First-principles data

La3YSe6 [Ia-3, No. 206] was studied in HSE06, where its theoretical band-gap energy equals 2.8 eV. Be3SiPS2Cl3 [C222, No. 21] was studied in r²SCAN+rVV10, where its theoretical band-gap energy equals 3.4 eV. Within HSE06, Mg5Cd3Hf4O16 [Pm, No. 6] is found to have a theoretical band-gap energy of 4.0 eV. TaNiIn [F-43m] was studied in r²SCAN, where its theoretical band-gap energy equals 0.5 eV. Within r²SCAN, Zn24S23 [Cm] is found to have a theoretical band-gap energy of 2.6 eV. Within HSE06, strontium bismuth titanate [Cmc21, No. 36] is found to have a theoretical band-gap energy of 4.1 eV. Within HSE06, MgMn2P2 [P-3m1, No. 164] is found to have a theoretical band-gap energy of 1.6 eV. Within HSE06, wurtzite AlSb [P63mc] is found to have a theoretical band-gap energy of 1.6 eV. Experiment gives AlSb (zincblende, F-43m) a band gap of 1.6 eV (0 K). LaYS3 [Ibca] was studied in HSE06, where its theoretical band-gap energy equals 3.2 eV. As measured, LaYS3 (P21/m) has a band gap of 2.0 eV (at an unstated temperature). NiGa32As32 [R3m] was studied in HSE06, where its theoretical band-gap energy equals 1.0 eV. Bi2Se2S [Pnma] was studied in DD-r²SCANH with spin-orbit coupling, where its theoretical band-gap energy equals 1.0 eV. Within HSE06, Ag3AsSe4 [I-42m, No. 121] is found to have a theoretical band-gap energy of 0.6 eV. cadmium hafnate [Pnma, No. 62] was studied in an optimally tuned hybrid with spin-orbit coupling, where its theoretical band-gap energy equals 4.6 eV. Within DD-r²SCANH with spin-orbit coupling, cubic AgIn5S8 is found to have a theoretical band-gap energy of 1.2 eV. As measured, AgIn5S8 (cubic spinel, Fd-3m) has a band gap of 1.8 eV (300 K, direct). TaPd2Cu [I4/mmm, No. 139] was studied in r²SCAN, where its theoretical band-gap energy equals 0.0 eV. Within HSE06, NaLu2CuSe4 [P2/m, No. 10] is found to have a theoretical band-gap energy of 2.1 eV.